Calculated properties

| compound | symmetry | system | theory | remark | result | experiment |
|---|---|---|---|---|---|---|
| SrMgO2 | P4/nmm | at the lattice parameters of BaMgO2 | DD-RSH-CAM | - | theoretical smallest direct gap 5.815 eV | - |
| ordered SiSe1.75S0.25 | P3m1 | - | r²SCAN+D4 | - | mean electron effective mass 0.38 m_e | - |
| Al4C2SSe | I-4 | +1.8% shear strain between [100] and [001] | GW (G0W0@r²SCAN) | - | theoretical smallest direct gap 2.438 eV | - |
| CaMgGa3 | I-4m2 | - | AM05 | - | density of states within about 0.2 eV of the Fermi level 0.242 states/eV per atom | - |
| ZrSi2CGe2 | Imm2 | -3% isotropic strain within the (100) plane | DFT (r2SCAN) | - | lattice constant a 3.317 Å; lattice constant b 3.766 Å; lattice constant c 17.59 Å; density 4.605 g/cm³; mean distance to the nearest neighbour 2.159 Å; shortest distance from Ge to its first shell of neighbours 2.332 Å | - |
| Sn3C | R-3m | - | DFT (LDA) | - | volume 21.9 Å³/atom | - |
| half-Heusler LiCdAs | F-43m | - | DFT (r2SCAN) | - | formation energy -0.59 eV/atom | - |
| Rb2ScInBr6 | R-3 | - | optPBE-vdW | - | formation energy -1.85 eV/atom | - |
| Fe3Ge | Pm-3m | -1.6% isotropic strain within the (001) plane | SevenNet-l3i5 (machine-learned potential) | - | lowest optical phonon at the zone centre (negative if imaginary) 113.6 cm⁻¹ | - |
| SrInAlTe4 | P4/nbm | - | PET-MAD-S 1.6 (machine-learned potential) | - | elastic constant C44 14.54 GPa; Poisson's ratio (Hill average) 0.256; longitudinal speed of sound in a polycrystal 3.003 km/s; transverse speed of sound in a polycrystal 1.719 km/s; elastic Debye temperature 173.0 K | - |
| ordered GaAs0.5Sb0.5 | P-4m2 | +1.5% isotropic strain within the (001) plane | DFT (r2SCAN) | - | lowest optical phonon at the zone centre (negative if imaginary) 59.20 cm⁻¹; mean lattice thermal conductivity at 300 K 20.13 W/(m K); lattice thermal conductivity across the c axis at 300 K 21.53 W/(m K); lattice thermal conductivity along the c axis at 300 K 17.34 W/(m K); mean lattice thermal conductivity at 300 K with a single isotope of each element 20.54 W/(m K) | - |
| HgSnSeTe | P3m1 | on the lattice of HgZnSeTe | DFT-PBEsol | - | density of states within about 0.4 eV of the Fermi level 0.228 states/eV per atom | - |
| ordered Ba0.5Ca0.5ZnSn | P-3m1 | - | DFT (LDA) | - | density of states within about 0.2 eV of the Fermi level 0.210 states/eV per atom | - |
| ordered PtS1.5Te0.5 | P3m1 | (0001) biaxial strain, ε_∥ = +3%, ε_⊥ = 0 | r²SCAN+D3(BJ) | - | lowest optical phonon at the zone centre (negative if imaginary) 29.45 cm⁻¹ | - |
| 4H-elemental silver | P6_3/mmc | uniaxial strain ε = +2.4% along [11-20] | DFT (LDA) | - | volume 16.2 Å³/atom | unstrained Ag (P63/mmc): volume 18.04 Å³/atom (diffraction) |
| YNbSi | P4/nmm | - | hybrid DFT (HSE06) | - | theoretical band gap 0.00 eV | - |
| NiCuTe | F-43m | at 15 GPa | DFT (LDA) | without LO-TO splitting | highest zone-center phonon frequency 279 cm-1 | - |
| Au5Si | P-62m | - | DFT-PBEsol | - | resistivity times mean free path, ρλ (along c) 10.53 10⁻¹⁶ Ω m² | - |
| ordered CdPbSe0.5Te1.5 | P3m1 | - | BEEF-vdW | - | theoretical band gap 1.10 eV | - |
| Ba2SrCa | Pmmm | - | TM | - | volume 53.3 Å³/atom | - |
| ordered Ba0.5Ca0.5Se | P6_3/mmc | - | DFT-PBEsol | - | volume 29.6 Å³/atom | - |
| Zn2Al2Se5 | P-3m1 | - | HSE06+D3 | - | lowest optical phonon at the zone centre (negative if imaginary) -62.63 cm⁻¹ | - |
| CuAlO2 | Pna21 | - | SevenNet-0 (machine-learned potential) | without LO-TO splitting | highest zone-center phonon frequency 791 cm-1 | CuAlO2 (rhombohedral delafossite, R-3m): highest zone-centre phonon 767.2 cm⁻¹ (Raman spectroscopy) |
| ScYAuAg | F-43m | - | hybrid DFT (HSE06) | - | theoretical band gap 0.00 eV | - |
| VCuAl | I4mm | at the lattice parameters of TaCuAl | hybrid DFT (HSE06) | - | theoretical band gap 0.00 eV | - |
| Mg3Cd3Se5Te | P3m1 | - | DFT-PBEsol | - | theoretical smallest direct gap 0.470 eV | - |
| ordered Sn0.5Ge0.5Se0.5Te0.5 | R3m | -1.5% isotropic strain within the (0001) plane | PET-OMAD-S (machine-learned potential) | - | volume 26.1 Å³/atom | - |
| Pt3Pd3Ag3In2Si | Cmm2 | - | DFT-PBEsol | - | formation energy -0.30 eV/atom | - |
| wurtzite AlN | P63mc | +3% shear strain between [1-100] and [11-20] | MEAM (force field) | - | energy relative to the unstrained cell 1.705 meV/atom; shear stress 1.594 GPa | - |
| B5N3PAs | Imm2 | - | mBEEF | - | mean electron effective mass 0.34 m_e | - |
| In6PSb5 | C222 | +4.5% shear strain between [100] and [010] | PET-MAD-S 1.6+D3(BJ) (machine-learned potential) | without LO-TO splitting | highest zone-center phonon frequency 291 cm-1 | - |
| ordered GdMnSi2.5Ge0.5 | Amm2 | - | DFT-PBEsol | - | volume 16.3 Å³/atom | - |